DFT results

monoclinic SnCdLa2O6 (P2_1/c), (001) facet, 6.0 Å thick film | DFT-PBEsol | calculated smallest direct gap 2.149 eV
quartz (silicon(IV) oxide) (P3_121), (0001) facet, 7.3 Å thick film | PBE0@PBE | calculated smallest direct gap 6.328 eV; vs measured: bulk SiO2 (P42/mnm): optical gap = 8.75 eV (single crystal, 290 K, optical absorption threshold)
orthorhombic Cd3SeTe2 (Imm2), (010) facet, 6.9 Å thick film | DFT-PBE | calculated smallest direct gap 1.465 eV
rhombohedral ordered PbSe0.8Te0.2 (R-3m), (11-20) facet, 8.7 Å thick film | DFT-PBEsol | calculated smallest direct gap 0.971 eV